Calculated properties

Within HSEsol, SnGeSi in P-3m1 (+4.5% (0001) biaxial strain, out-of-plane dimension fixed) is found to have a calculated energy band gap of 0.0 eV.
Within DD-r2SCANH+SOC, Rb3TeF in Pm-3m is found to have a calculated energy band gap of 3.9 eV.
Within r2SCAN, the Zr-Fe-Al compound Zr₂Fe₂Al in Immm (uniaxial strain ε = +1.5% along [100]) is found to have a calculated energy band gap of 0.0 eV.
CdSiP₂ chalcopyrite (uniaxial strain ε = +3.6% along [110]) was studied in RS-DDH, where its calculated energy band gap equals 1.7 eV. When unstrained CdSiP2 (I-42d) is measured, the band gap is 2.2 eV.